DFT results

| formula | symmetry | system | measured | functional | remark | result |
|---|---|---|---|---|---|---|
| tetragonal VPrO$_4$ | I4$_1$/amd, no. 141 | - | - | DFT (r2SCAN) | - | formation energy -3.2 eV per atom |
| BiLa$_3$O$_7$ | Cmcm, no. 63 | - | - | hybrid DFT (HSE06) | - | computed band gap 2.9 eV |
| PbTl$_2$O$_4$ | Fd$\bar{3}$m, no. 227 | - | - | r2SCAN with the gap of HSE06, with independent particles | - | film's extinction coefficient k at 193 nm 1.22; film's refractive index n at 193 nm 2.18 |
| ordered W$_{0.5}$Mo$_{0.5}$Si$_2$ | P4/mmm, no. 123 | (110) face | - | DFT (r2SCAN) | - | surface energy 2.4 J/m² |
| Cu$_2$Ba$_2$S$_3$ | C2/m, no. 12 | (20$\bar{1}$) face | - | DFT (r2SCAN) | - | surface energy 0.4 J/m² |
| TiMnMgO$_4$ | P4$_3$22, no. 95 | - | - | r2SCAN+U | - | shear modulus 65 GPa; Young's modulus 172 GPa |
| Mn5Fe2 | C2/c | - | - | r2SCAN+DMFT at 600 K with a fixed double counting | - | resistivity's change with a tenth of the assumed scattering rate 4 %; paramagnet's power factor at 600 K by DMFT 0.0 μW/(cm K²); paramagnet's electronic thermal conductivity at 600 K by DMFT 14.0 W/(m K) |
| LiGdMo2O8 | P2/c | - | LiGdMo2O8 (scheelite, I41/a): density 5.25 g/cm³ (single crystal, X-ray) | r2SCAN+U | - | density 5.45 g/cm³; energy above competing phases 17 meV/atom |
| PbSb2O6-type SrSb$_2$O$_6$ | - | - | - | Boltzmann equation in the hybrid HSE06 | - | share of the lattice thermal conductivity that is tunnelling between modes at 300 K by the Boltzmann equation in HSE06 1.80 %; ratio of the best direction's lattice thermal conductivity to the worst's at 300 K by the Boltzmann equation in HSE06 2.70; lattice thermal conductivity in its worst direction at 300 K by the Boltzmann equation in HSE06 5.03 W/(m K); mean width of the phonons, as a share of their frequency, at 300 K by the Boltzmann equation in HSE06 0.91 %; mean lattice thermal conductivity in HSE06 at 300 K 10.75 W/(m K) |
| Ho$_3$AsS$_2$ | Immm, no. 71 | - | - | r2SCAN, with independent particles | - | film's extinction coefficient k at 365 nm 0.87; film's refractive index n at 365 nm 2.48 |
| chalcopyrite ZnSiAs$_2$ | - | - | thermal conductivity 14 W/(m K) (300 K) | Boltzmann equation in the hybrid HSE06 | - | share of the lattice thermal conductivity that is tunnelling between modes at 300 K by the Boltzmann equation in HSE06 0.75 %; ratio of the best direction's lattice thermal conductivity to the worst's at 300 K by the Boltzmann equation in HSE06 1.02; lattice thermal conductivity in its worst direction at 300 K by the Boltzmann equation in HSE06 20.76 W/(m K); mean width of the phonons, as a share of their frequency, in HSE06 at 300 K 0.5 %; mean lattice thermal conductivity at 300 K by the Boltzmann equation in HSE06 21.04 W/(m K) |
| L21 VFe$_2$Si | - | - | - | r2SCAN+DMFT at 600 K with a fixed double counting, paramagnetic, with an assumed rate for phonons | with mostly assumed scattering | resistivity at 600 K by DMFT 112 μΩ cm |
| Al$_2$CoFe$_2$B$_2$ | Cmmm, no. 65 | - | - | r2SCAN+DMFT at 600 K with a fixed double counting, paramagnetic, with an assumed rate for phonons | - | resistivity at 600 K by DMFT 115 μΩ cm |
| LiNbO3-type ZnTiO3 | R3c | - | - | r2SCANh | - | electronic permittivity 5.12; lowest optical vibration at Γ 130 cm⁻¹; highest vibration at Γ, with the longitudinal shift 811 cm⁻¹ |
| Zr4GeC3 | P63/mmc | - | - | DFT (r2SCAN) | - | shear modulus 129 GPa; Young's modulus 313 GPa |
| AlInCu$_2$SeS$_3$ | P1, no. 1 | - | - | Boltzmann equation in r2SCAN | - | share of the lattice thermal conductivity that is tunnelling between modes at 300 K by the Boltzmann equation in r2SCAN 2.00 %; ratio of the lattice thermal conductivity in r2SCAN at 300 K in the best direction to that in the worst 1.11; lattice thermal conductivity in r2SCAN at 300 K in the worst direction 5.38 W/(m K); mean width of the phonons, as a share of their frequency, in r2SCAN at 300 K 3.4 %; mean lattice thermal conductivity at 300 K by the Boltzmann equation in r2SCAN 5.64 W/(m K) |
| Al$_2$MgTe$_4$ | I$\bar{4}$, no. 82 | - | - | DFT (r2SCAN) | - | lattice thermal conductivity in r2SCAN at 300 K in the best direction 6.53 W/(m K) |
| BeHg$_3$S$_4$ | I$\bar{4}$2m, no. 121 | - | - | r2SCAN+rVV10 | - | shear modulus 21 GPa; Young's modulus 57 GPa |
| FeV2O4 | Fd-3m | - | density 4.89 g/cm³ (spinel, X-ray density) | r2SCAN+U | - | density 4.83 g/cm³; energy above competing phases -31 meV/atom |
| ZrHf$_2$O | Cc, no. 9 | - | - | phonons alone in r2SCAN, at 300 K | - | mean free path of electrons at 300 K 7.2 nm |
| Zr2Ni3 | Cmcm | - | - | DFT (r2SCAN) | - | volume 15 Å³ per atom |
| Si$_2$CN$_4$ | Aea2, no. 41 | - | - | the Bethe-Salpeter equation for an X-ray absorption spectrum (on r2SCAN's bands) | at one of N's 2 sites | cross-section at the first peak of the N K edge by the Bethe-Salpeter equation 3.88 Mb |
| AlY$_9$Ge$_3$S$_{21}$ | R3, no. 146 | - | - | DFT (r2SCAN) | - | density 3.92 g/cm³; energy above competing phases -4 meV/atom; cohesive energy 5.16 eV/atom |
| HfCu$_4$Te$_4$ | I$\bar{4}$2m, no. 121 | gap: HSE06, wavelength: 800, thickness: 500 | - | r2SCAN with independent particles and HSE06's gap, at long wavelengths | - | long-wave refractive index by independent particles 3.042; long-wave birefringence by independent particles 0.029 |